Simulation summary

Task: estimate the r2SCAN+U result for Na20CoMo9O40 [I-4].
Answer: ΔHf -2.04 eV per atom

Q: What does DD-RSH-CAM with spin-orbit coupling give for Lu2O2(CO3) [Cmcm]?
A: The calculated energy by which the lowest direct gap exceeds the band gap with the DD-RSH-CAM functional is 0.00 eV.

Q: What does r2SCAN+U give for Li3FeAl2O6 [I-42d]?
A: The maximum atomic magnetic moment μ_max is 3.79 μB, the saturation magnetisation μ_0M_s is 0.00 T and the energy gain of the FM state over the most stable alternative spin configuration is -2 meV per magnetic atom.

Q: What does r²SCAN give for LiAuSi [F-43m]?
A: The cell volume per atom is 16.8 Å^3/atom.

Q: What does r²SCAN give for the (311) surface of Bi10Ge4O23 [P1]?
A: The surface energy γ is 0.71 J/m2.

Q: What does r²SCAN give for La2Ga2Sb [R-3m]?
A: The cell volume per atom is 28.3 Å^3/atom.

Q: What does r²SCAN give for Mn2GeO6 [P-31m]?
A: The bulk elastic modulus is 257 GPa.

Task: estimate the r2SCAN+rVV10 result for the (0001) surface of InGaSeS2 [P-3m1] (remark: about 1.8 eV more on a face of like energy).
Answer: VBM depth below vacuum (semi-local functional) 5.52 eV and χ (semilocal DFT) 4.08 eV

Q: What does r2SCAN+rVV10 give for Cs2RbAl2AsSe3 [P2_12_12_1]?
A: The ΔHf is -1.20 eV per atom.

Q: What does r2SCAN+rVV10 give for La32CTe23 [I-4]?
A: The density is 7.03 g cm⁻³, the decomposition energy ΔEd (compound minus competing phases) is 50 meV atom⁻¹, the cohesive energy Ec is 5.06 eV per atom and the electronic DOS g(EF) is 0.41 per eV per atom.

Task: estimate the HSE result for Rb2CO3 [P2_1/c].
Answer: calculated E_gap 5.60 eV

Task: estimate the r2SCAN+rVV10 result for zinc-blende MnTe.
Answer: calculated minimum direct energy gap 1.95 eV
When MnTe (zincblende, F-43m) is measured, the band gap is 3.18 eV (film, 10 K).

Q: What does r²SCAN give for the (11-1) surface of SrReO4 [P21/c]?
A: The r2SCAN molecular adsorption energy of H2 is -0.10 eV.

Q: What does r2SCAN+rVV10 give for half-Heusler ZrNiSn [F-43m]?
A: The ΔHf is -0.77 eV per atom.

Task: estimate the r²SCAN result for LaCo2As2 [I4/mmm].
Answer: maximum atomic magnetic moment μ_max 1.03 μB, saturation magnetisation μ_0M_s 0.27 T, absolute spin polarisation at the Fermi level 4 % and energy gain of the FM state over the most stable alternative spin configuration 5 meV per magnetic atom
When LaCo2As2 (I4/mmm) is measured, the saturation moment per atom is 0.2 μB (single crystal, 2 K, magnetization against field).

Q: What does r2SCAN+U+rVV10 give for Cu3O4 [C2/m]?
A: The maximum atomic magnetic moment μ_max is 0.56 μB, the saturation magnetisation μ_0M_s is 0.00 T, the absolute spin polarisation at the Fermi level is 0.00 % and the energy gain of the FM state over the most stable alternative spin configuration is -9 meV per magnetic atom.

Q: What does r2SCAN+rVV10 give for the (331) surface of Li4RhIrPd8Ag6In12 [F-43m]?
A: The surface energy γ is 1.12 J/m2.

Q: What does r²SCAN give for the (100) surface of TiSi11N16 [Pm] (remark: may be polar)?
A: The surface energy γ is 2.28 J/m2.

Q: What does r²SCAN give for Ca2PtAsTe [P6_3/mmc]?
A: The cell volume per atom is 25.4 Å^3/atom.

Q: What does HSE give for ZnS2 [P-421m]?
A: The cell volume per atom is 24.4 Å^3/atom.

Q: What does r²SCAN give for the (31-1) surface of Ni3Pd4 [C2/m]?
A: The electron work function is 4.77 eV.

Task: estimate the r²SCAN result for the (101) surface of orthorhombic perovskite SrTcO3 [Pnma].
Answer: surface energy γ 1.39 J/m2

Task: estimate the r²SCAN result for a neutral missing Ga atom in InGaN2 [Pna2_1] (remark: unsure).
Answer: change in net magnetic moment per vacancy 0.00 μB

Q: What does LAK give for Sr32Mg15SiP32 [Cm]?
A: The ΔHf is -1.15 eV per atom.

Q: What does r2SCAN+U give for Sr4MnTiO8 [Cmmm]?
A: The net spin moment is 0.00 μB per atom.

Q: What does HSEsol give for Zn8Ga4NbSb3N16 [P1]?
A: The density is 6.36 g cm⁻³ and the decomposition energy ΔEd (compound minus competing phases) is 22 meV atom⁻¹.

Q: What does r2SCAN+rVV10 give for Cs2SrB3CN2 [C2] (remark: the magnetic order is undecided)?
A: The net spin moment is 0.07 μB per atom.

Q: What does PBEsol against the same mixture relaxed again give for Y2Hf3Te2 [I4/mmm] (compare: mixture)?
A: The ΔE vs. competing-phase mixture (PBEsol) is 49 meV atom⁻¹.

Task: estimate the r²SCAN result for LaYb3H9 [P3m1].
Answer: ΔHf -0.69 eV per atom

Q: What does r2SCAN+rVV10 give for CsThAgPo3 [P2_1/m]?
A: The ΔHf is -0.93 eV per atom.

Task: estimate the r2SCAN (on a learned potential's structures, which DFT didn't relax again where its forces were small, with any size correction from that potential's own relaxations) result for scheelite-type ScVO4.
Answer: migration energy Em of Cu_i along the easiest route 1.32 eV

Q: What does r²SCAN give for a neutral missing C atom in TaNbC [P3m1] (C-rich)?
A: The defect formation enthalpy ΔHf is 3.39 eV.